r²SCAN run on Sc₂CO (#194) finished: mean atomic volume = 12.2 Å^3/atom
r²SCAN run on PmAlSi (#109) finished: mean atomic volume = 21.3 Å^3/atom
r²SCAN run on Ba2Zn2As2O (P-6m2) finished: mean atomic volume = 23.2 Å^3/atom
r²SCAN run on RbGaO2 (Pna21) finished: mean atomic volume = 16.4 Å^3/atom
r²SCAN+rVV10 run on RbAlTe2 (I-4m2) finished: mean atomic volume = 34.1 Å^3/atom
r²SCAN run on LiYO2 (R-3m) finished: mean atomic volume = 12.2 Å^3/atom [observed: LiYO2 (P21/c): volume 12.87 Å³/atom (diffraction)]
r²SCAN+D4 run on h-BN (P63/mmc) finished: mean atomic volume = 8.9 Å^3/atom [observed: volume 9.04 Å³/atom (diffraction)]
r²SCAN run on Cr₂B₃ (#63), no spin finished: mean atomic volume = 7.7 Å^3/atom [observed: Cr2B3 (Cmcm): volume 8.10 Å³/atom (diffraction)]